Calculated properties

Q: What does HSEsol give for RhNiPt2Al4 (Imm2) (-1.6% uniaxial strain along [010])?
A: The calculated band-gap energy is 0.00 eV.

Task: estimate the HSE06+D3(BJ) result for stibnite antimony trisulfide (Pnma) (+0.75% uniaxial strain along [001]).
Answer: calculated band-gap energy 1.84 eV
When unstrained Sb2S3 (orthorhombic stibnite, Pnma) is measured, the band gap is 1.7 eV (single crystal, optical absorption).

Task: estimate the non-SCC DFTB+LJ (tight binding) result for C16H8N2 (P-1).
Answer: calculated band-gap energy 2.08 eV

Task: estimate the DFT-PBEsol result for rock salt cadmium sulfide (remark: doubtful: the gap is so narrow that the bands may be crossed or inverted).
Answer: calculated band-gap energy 0.12 eV
Experiment gives CdS (hexagonal, P63mc) a band gap of 2.53 eV.

Q: What does DFT-HSE06 give for Bi4Cd3MgCu4 (P-43m)?
A: The calculated band-gap energy is 0.00 eV.

Task: estimate the HISS result for Hg3MgS4 (P-43m).
Answer: calculated band-gap energy 1.78 eV

Task: estimate the DFT-r2SCAN result for Ba3Sr5Ti8O24 (P4/mmm).
Answer: calculated band-gap energy 2.23 eV

Q: What does rVV10 give for Bi3S4 (R-3m) (-1.6% biaxial strain in the (0001) plane)?
A: The calculated band-gap energy is 0.00 eV.

Q: What does DFT-HSE06 give for NiTa2TiSi4 (Pmm2) (at 3 GPa)?
A: The calculated band-gap energy is 0.00 eV.

Q: What does SCAN give for BaAl2HfO6 (P4/mmm)?
A: The calculated band-gap energy is 2.42 eV.

Task: estimate the DFT-HSE06 result for In4P2BiSb (Pm) (Pm order with 83% unlike pairs).
Answer: calculated band-gap energy 0.00 eV

Q: What does DFT-HSE06 give for Sn2Cu2Y (P4/nmm) (-2% biaxial strain in the (001) plane)?
A: The calculated band-gap energy is 0.00 eV.

Q: What does DFT-HSE06 give for V3Ta3N10 (Amm2)?
A: The calculated band-gap energy is 1.35 eV.

Q: What does rev-vdW-DF2 give for orthorhombic copper germanate (Pmma) (+1.5% shear strain between [001] and [100])?
A: The calculated band-gap energy is 0.00 eV.
Measurements on unstrained CuGeO3 (Pmma) find an optical gap of 3.5 eV (roughly, at an unstated temperature, from the absorption edge).

Q: What does DD-RSH-CAM give for PdRb2S2 (Cmc2_1)?
A: The calculated band-gap energy is 3.13 eV.

Q: What does DFT-r2SCAN give for SnGe2Si5 (Pmm2)?
A: The calculated band-gap energy is 0.48 eV.